Calculated properties

SrHfRh [P4/nmm]; r2SCAN meta-GGA; CIELAB lightness L*: 74; CIELAB red-green coordinate a*: 7; yellowness (b*): 1; chroma (C*<sub>ab</sub>): 7
Hf<sub>2</sub>VZn [P4/mmm]; r2SCAN meta-GGA; V<sub>zz</sub> at the Hf nucleus: -0.64 ×10²¹ V/m²; Hf-site field-gradient asymmetry parameter: 0.00; Hf NQCC (absolute value): 51.9 MHz; highest nuclear quadrupole resonance frequency of hafnium: 11.1 MHz; V<sub>zz</sub> at the V nucleus: 2.68 ×10²¹ V/m²; V-site field-gradient asymmetry parameter: 0.00
AgZnF<sub>4</sub> [P2<sub>1</sub>/c]; r2SCAN meta-GGA; net magnetic moment μ: 0.0 μB per atom
RbTi2(PO4)3 [R-3c]; r²SCAN shifted to the HSE06 gap; static refractive index n(0): 1.83; ε<sub>∞</sub>: 3.33; refractive index at 589 nm: 1.87; birefringence in the long-wavelength limit: 0.031; birefringence at 589 nm: 0.033; Abbe number (ν<sub>d</sub>): 23
LaNiIrAs<sub>2</sub> [P4/nmm]; r2SCAN meta-GGA; Ir 5d orbital occupancy per atom: 7.9; occupied Ir 5d band centre relative to E<sub>F</sub>: -3.28 eV; As 4s orbital occupancy per atom: 1.5; occupied As 4s band centre relative to E<sub>F</sub>: -11.86 eV; As 4p orbital occupancy per atom: 3.5; occupied As 4p band centre relative to E<sub>F</sub>: -4.29 eV
RbTlCaF<sub>4</sub> [I4mm]; r2SCAN meta-GGA; computed smallest direct band-gap energy E<sub>g</sub>,dir: 4.68 eV; computed band gap including spin-orbit coupling: 4.41 eV
Sc<sub>2</sub>Ta<sub>4</sub>Al<sub>3</sub>C<sub>3</sub> [C2/c]; r2SCAN meta-GGA; V<sub>zz</sub> at the Sc nucleus: 2.87 ×10²¹ V/m²; Sc-site field-gradient asymmetry parameter: 0.30; Sc NQCC (absolute value): 15.3 MHz; highest nuclear quadrupole resonance frequency of scandium: 3.25 MHz
YPd12In3 [P4/mmm]; r2SCAN meta-GGA; average QTAIM charge of Y: 1.73 e; average QTAIM charge of Pd: -0.36 e; average QTAIM charge of In: 0.85 e
Ba<sub>2</sub>Pd<sub>2</sub>Ga [R-3m]; r²SCAN+rVV10; free-carrier plasma frequency: 3.80 eV; r.m.s. Fermi speed: 5.60 ×10⁵ m/s; product of electrical resistivity ρ and carrier mean free path λ: 21.0 ×10⁻¹⁶ Ω m²; smallest principal plasma frequency: 1.90 eV; largest intraband plasma frequency: 4.46 eV; ρλ product along the best axis: 16.0 ×10⁻¹⁶ Ω m²
Na<sub>3</sub>InV<sub>2</sub>O<sub>8</sub> [C2/m]; r2SCAN meta-GGA; V<sub>zz</sub> at the In nucleus: -2.32 ×10²¹ V/m²; In-site field-gradient asymmetry parameter: 0.20; In NQCC (absolute value): 43.4 MHz; highest nuclear quadrupole resonance frequency of indium: 7.21 MHz; V<sub>zz</sub> at the V nucleus: -1.05 ×10²¹ V/m²; V-site field-gradient asymmetry parameter: 0.23
La4In3Ga [Pmm2]; r2SCAN meta-GGA; ⟨V<sub>Bader</sub>⟩(La): 27.9 Å3; ⟨V<sub>Bader</sub>⟩(In): 37.2 Å3; ⟨V<sub>Bader</sub>⟩(Ga): 32.8 Å3
Ca<sub>3</sub>BeON<sub>2</sub> [P4/mmm]; r2SCAN meta-GGA; ab-plane effective electron mass: 0.47 m₀; electron m* (∥ c): 0.33 m₀
La<sub>2</sub>Ru<sub>2</sub>Al<sub>3</sub> [C2/m]; r2SCAN meta-GGA; elastic stiffness C11: 125 GPa; elastic stiffness C12: 81.6 GPa; elastic stiffness C13: 62.1 GPa; elastic stiffness C22: 145 GPa; elastic stiffness C23: 76.9 GPa; elastic stiffness C33: 148 GPa
TiCu [P4mm]; r2SCAN meta-GGA; mean atomic volume: 14 Å^3/atom; vs experimental value: TiCu (P4/mmm): volume 14.08 Å³/atom (diffraction)
Ti<sub>6</sub>Ge<sub>2</sub>Sb [P-62m]; r2SCAN meta-GGA; electronic density of states N(E<sub>F</sub>) with SO coupling: 0.45 per eV per atom
Hf<sub>3</sub>Zn<sub>2</sub>Al<sub>4</sub> [C2/m]; r2SCAN meta-GGA; shear modulus μ: 90.0 GPa; E: 217 GPa; Poisson's coefficient ν: 0.21; ρ: 8.38 g/cm3; incompressibility K: 123 GPa; elastic anisotropy (universal index): 0.16